First-principles data

monoclinic ordered SnS1.5Se0.5 (space group #6), 2D slab, N = 3 layers
functional: HSEsol
theoretical smallest direct gap: 1.634 eV

orthorhombic ZrI2 (space group #31)
functional: r2SCAN+rVV10
theoretical smallest direct gap: 0.403 eV
experiment: band gap = 0.1 eV (β (WTe2 type), approximate, electrical)

orthorhombic PbGeSSe (space group #31)
functional: HSE06@PBE
remark: doubtful: the step to a band edge, which was taken from another method's bands, may not hold here
theoretical smallest direct gap: 0.618 eV

alpha-GeSe (space group #62), 2D slab, N = 2 layers
functional: LDA
theoretical smallest direct gap: 0.663 eV
experiment: GeSe (Pnma): smallest direct gap = 1.52 eV (nanostructure, 4 layers, diffuse reflectance)

rhombohedral MgSiN2 (11-20) surface (space group #166), thickness t = 5.7 Å
functional: r2SCAN
theoretical smallest direct gap: 2.732 eV
experiment: MgSiN2 (Pna21): smallest direct gap = 6.35 eV (film, optical transmittance)

rhombohedral InAlPAs (11-20) surface (space group #160), thickness t = 10.3 Å
functional: PBEsol
theoretical smallest direct gap: 1.107 eV

rhombohedral ordered AlP0.5As0.5 (11-20) surface (space group #160), thickness t = 13.9 Å
functional: HSE06
theoretical smallest direct gap: 1.989 eV

cubic NaPF6 (001) surface (space group #225), thickness t = 7.8 Å
functional: PBE+D3(BJ)
theoretical smallest direct gap: 7.177 eV